HSEsol predicts that the tetragonal Mn-Co-Ga compound Mn₃Co₄Ga(100) surface in I4/mmm (7.9 Å thin film) has a calculated VBM–CBM gap of 0.0 eV. r²SCAN predicts that the monoclinic Cr-Fe compound Cr₄Fe(010) surface in C2/m (8.0 Å thin film) (remark: doubtful) has a calculated VBM–CBM gap of 0.0 eV. HSE12 gives Nb3Ir4Zn in P4/mmm a calculated VBM–CBM gap of 0.0 eV. HSE predicts that the (001) surface of MgRh4Ge6 in I-42m (13.6 Å film) has a calculated VBM–CBM gap of 0.0 eV. GGA-PBEsol predicts that the tetragonal Pt-Cu compound PtCu₄(110) surface in I4/mmm (7.7 Å thin film) has a calculated VBM–CBM gap of 0.0 eV. HSE predicts that AgAlClBr3 in P1 has a calculated VBM–CBM gap of 4.7 eV. HSE predicts that monoclinic Sc₃SbSe₂ in C2/c has a calculated VBM–CBM gap of 0.0 eV. HISS gives orthorhombic zirconium palladium antimonide ZrPdSb in Pnma a calculated VBM–CBM gap of 0.0 eV. HISS predicts that the tetragonal lithium gallium oxide LiGaO₂(110) surface in I-42d (7.9 Å thin film) has a calculated VBM–CBM gap of 5.3 eV. When bulk LiGaO2 (Pna21) is measured, the band gap is 5.2 eV. r²SCAN gives a (110) surface slab of La-Pt compound LaPt (approximately 13 Å thick, with Sc on the outermost La sites) a calculated VBM–CBM gap of 0.0 eV. GGA-PBEsol predicts that PrFeSi in P4/nmm has a calculated VBM–CBM gap of 0.0 eV. GGA-PBEsol predicts that the tetragonal Nb-Pt compound NbPt₂(110) surface in I4/mmm (11.9 Å thin film) has a calculated VBM–CBM gap of 0.0 eV. PBEsol+DMFT predicts that monoclinic Mn₂Fe₄PdPtCo₄ in C2/m has a calculated VBM–CBM gap of 0.0 eV. HSE gives tetragonal Ta-Al compound Ta₂Al in I4₁/amd a calculated VBM–CBM gap of 0.0 eV. Experiment gives Ta2Al (P42/mnm) a band gap of 0 eV (metallic, no gap). HSE12s gives the hexagonal Sc₃Ru₃BP₂(10-10) surface in P-62m (16.9 Å thin film) a calculated VBM–CBM gap of 0.0 eV. vdW-DF2 gives the orthorhombic barium zinc oxide Ba₄ZnO(100) surface in Cmcm (10.2 Å thin film) a calculated VBM–CBM gap of 0.0 eV. OFR2 gives monoclinic Sn₃Si₄C₃ in Cm a calculated VBM–CBM gap of 0.0 eV. HSE predicts that triclinic Cd₃HgS₃Te in P1 has a calculated VBM–CBM gap of 0.9 eV. optPBE-vdW gives the cubic cesium tantalum iodide Cs₂TaI₆(111) surface in Fm-3m (13.1 Å thin film) a calculated VBM–CBM gap of 0.0 eV. GW (G₀W₀@r2SCAN) predicts that orthorhombic SiS in Imma has a calculated VBM–CBM gap of 1.3 eV. r²SCAN predicts that a (100) surface slab of Hf-Rh-Pt-In compound HfRhPtIn (approximately 8 Å thick, with Tl on the outermost In sites) has a calculated VBM–CBM gap of 0.0 eV. HISS+SOC gives a nanosheet of tetragonal NbSiSe in P4/nmm (2-layer-thick film) a calculated VBM–CBM gap of 0.0 eV. BEEF-vdW gives rhombohedral Cd₄AlGa₃Bi₄Te₄ in R3m a calculated VBM–CBM gap of 0.0 eV. HSE predicts that SnI2 in C2/m has a calculated VBM–CBM gap of 2.2 eV. Experiment gives it a band gap of 2.4 eV. PBEsol+DMFT predicts that the cubic Nb-Fe-In compound NbFe₂In(110) surface in Fm-3m (6.4 Å thin film) has a calculated VBM–CBM gap of 0.0 eV. GGA-PBEsol gives the tetragonal In₄AlP₄As(100) surface in I-4m2 (6.2 Å thin film) a calculated VBM–CBM gap of 0.3 eV. HSE predicts that the (010) surface of CsNa2H3 in Immm (9.5 Å film) has a calculated VBM–CBM gap of 3.9 eV. HSE predicts that monoclinic neodymium oxide NdO₂ in C2/m (remark: doubtful) has a calculated VBM–CBM gap of 4.7 eV. HISS gives the tetragonal Y₂Ti₂O₅S₂(101) surface in I4/mmm (3.7 Å thin film) a calculated VBM–CBM gap of 3.1 eV. In the lab, bulk Y2Ti2O5S2 (Ruddlesden-Popper type layered perovskite, tetragonal, I4/mmm) shows a band gap of 1.9 eV (powder, UV-vis diffuse reflectance spectroscopy). r2SCAN+SOC gives tetragonal Sr-Ag-Al compound SrAgAl₆ in P4/mmm a calculated VBM–CBM gap of 0.0 eV. r2SCANh gives monoclinic Ti-Ni-Pt-Bi compound Ti₃Ni₂Pt₂Bi₄ in C2 a calculated VBM–CBM gap of 0.9 eV. HISS gives the hexagonal Ti-Pt-Ni-Al compound Ti₂PtNiAl₂(11-20) surface in P-6m2 (6.5 Å thin film) a calculated VBM–CBM gap of 0.0 eV.